DFT (PBEsol) predicts that SnGe3 [P-3m1] (-0.8% biaxial strain in the (0001) plane) has a volume of 25.4 Å³/atom. PET-OMat-S (machine-learned potential) gives CoNiSn₂ [P4/mmm] a volume of 16.0 Å³/atom. PBE+D3(BJ) gives wurtzite zinc(II) sulfide [P6₃mc] a volume of 19.6 Å³/atom. In the lab, it shows a volume of 19.81 Å³/atom (diffraction). MACE-MPA-0 (machine-learned potential) gives YSc₄InN₆ [P4mm] a volume of 12.4 Å³/atom.